First-principles data

Compound  Symmetry  Case  experimental value  Functional  Result
tetrataenite (NiFe)  -  +2.25% shear strain between [001] and [110]  unstrained Fe0.5Ni0.5 (alloy, Fm-3m): saturation moment per atom = 1.69 μB (experimental value quoted from Swartzendruber et al.)  HSE06  net magnetization 1.84 μB/atom
K2MnS2  Ibam  -0.75% uniaxial strain along [100]  -  MACE-MPA-0+D3(BJ) (machine-learned potential)  total energy per atom referenced to zero strain 0.095 meV per atom; uniaxial stress (+ tensile, − compressive) -0.151 GPa